With r2SCAN+rVV10, we obtain for zinc blende ZnPo a G of 20 GPa and an E of 52 GPa. Calculations on SrV$_2$O$_5$ (space group Pmmn) with r2SCAN+DMFT at 600 K yield a DMFT magnetic-ion character of the band-edge states (lesser of the two edge values, 0 if there is no gap or a broad band defines it) of 84 %. With r²SCAN, we obtain for BaPt$_3$Si (space group P4mm) an incompressibility of 127 GPa. Calculations on LiAl$_5$S$_8$ (space group P-42m) with r²SCAN yield a mean atomic volume of 21.2 Å^3/atom. Calculations on MgZrN$_2$ (space group I4$_1$/amd) with r2SCANh yield a heat of formation of -1.63 eV per atom. Experiment gives Tm2S3 (Ho2S3 type, P21/m) a density of 6.27 g/cm³. Calculations on bixbyite-type Tm$_2$S$_3$ with r²SCAN yield a density ρ of 5.92 g/cm^3 and a formation energy with respect to competing phases of -51 meV per atom. Calculations on ordered MgTe$_{0.25}$Se$_{0.75}$ (space group I-42m) with r2SCAN+rVV10 yield a theoretical band gap of 2.96 eV. Calculations on ZnTiN2 (space group Pna21) with r²SCAN yield a total magnetic moment per atom of 0.00 Bohr magnetons per atom. Calculations on AgMgGaSe3 (space group Cm) with r²SCAN yield a r2SCAN high-frequency relative permittivity of 6.31. With r²SCAN, we obtain for the (132) face of gittinsite (CaZrSi$_2$O$_7$) a γ$_{surf}$ of 1.42 J m⁻². As measured, Zr3Ir (I-42m) has a volume of 20.59 Å³/atom (diffraction). Calculations on Zr$_3$Ir (space group I-42m) with r²SCAN yield a mean atomic volume of 20.8 Å^3/atom. With DFT-LDA, we obtain for LaNiSb (space group P6$_3$/mmc) a mean atomic volume of 22.4 Å^3/atom. Calculations on CaPb$_3$Te$_4$ (space group Cmmm) with HSE yield a theoretical band gap of 1.32 eV. With diffusion Monte Carlo on cohesion (with LDA's fixed nodes, against r2SCAN), we obtain for SiTeS (space group C2/m) a cohesive energy correction ΔE$_{coh}$ from diffusion quantum Monte Carlo of 0.04 eV per atom. With r²SCAN, we obtain for GdFeAl$_4$ (space group Pmma) a G of 65 GPa and an E of 159 GPa. With r²SCAN, we obtain for Co2 In1 Pr1 (space group Pmma) (remark: 4f moments left out; the magnetic order is undecided) a total magnetic moment per atom of 0.93 Bohr magnetons per atom. With r2SCAN+rVV10, we obtain for the CaAs$_2$P (100) surface (space group P-1) a γ$_{surf}$ of 0.52 J m⁻². In the lab, YVO3 (Pnma) shows a volume of 11.14 Å³/atom (diffraction). With r2SCANh, we obtain for perovskite YVO$_3$ (space group Pnma) a mean atomic volume of 11.2 Å^3/atom. Calculations on Cd$_3$TeSe$_2$ (space group Cc) with r2SCAN+rVV10 yield a total magnetic moment per atom of 0.00 Bohr magnetons per atom. Calculations on KWSbO$_6$ (space group Ima2) with HSE yield a theoretical band gap of 4.45 eV. With r²SCAN, we obtain for BaS$_3$ (space group P-42$_1$m) a G of 23 GPa and an E of 58 GPa. Experimentally, YCu3Mn4O12 (Im-3) has a saturation moment per atom of 0.47 μB (distorted perovskite, NaMn7O12 type, 4.2 K, magnetisation isotherms). With r2SCAN+U, we obtain for quadruple perovskite YCu$_3$Mn$_4$O$_{12}$ a maximum local magnetic moment of 2.87 μ_B, a saturation magnetisation μ_0M_s of 0.61 T, an absolute value of the spin polarization at E$_F$ of 100 % and a FM stabilisation energy against the most favourable competing order of -51 meV per magnetic atom. Calculations on Sc2S3 (space group R-3c) with r²SCAN yield an incompressibility of 88 GPa. With HSE, we obtain for GaPSe$_2$S$_2$ (space group P2$_1$/c) a theoretical minimum direct band gap of 2.96 eV, a density ρ of 3.10 g/cm^3 and a formation energy with respect to competing phases of 4 meV per atom. With r²SCAN, we obtain for Mn$_3$Al$_5$ (space group P4/mmm) a mean atomic volume of 14.2 Å^3/atom. With r2SCAN+rVV10, we obtain for CdGa4Sb4Se (space group Pmn21) a heat of formation of -0.30 eV per atom. Measurements on BaMoO4 (I41/a) find an optical gap of 4.43 eV (at an unstated temperature, by optical absorption, on a single crystal). Calculations on scheelite-type BaMoO$_4$ with r2SCAN+U yield a theoretical band gap of 4.53 eV. With r2SCAN+rVV10, we obtain for Ga3Se (space group R-3m) a G of 32 GPa and an E of 81 GPa. Calculations on the HfRhGa (11-21) surface (space group P-62m) with r²SCAN yield a γ$_{surf}$ of 1.73 J m⁻². With r²SCAN, we obtain for LiZnPS$_4$ (space group I-4) a heat of formation of -0.77 eV per atom. Calculations on the Fe$_5$Co (131) surface (space group Cmmm) with r²SCAN yield a WF of 4.92 eV. Calculations on hexagonal GdInO$_3$ with r²SCAN (remark: not an altermagnet) yield a maximum spin polarization of the current over all directions of 0.00 %, a maximum altermagnetic splitting ΔE$_{max}$ of 0.00 eV and an average altermagnetic (AM) splitting of opposite-spin bands of 0.000 eV.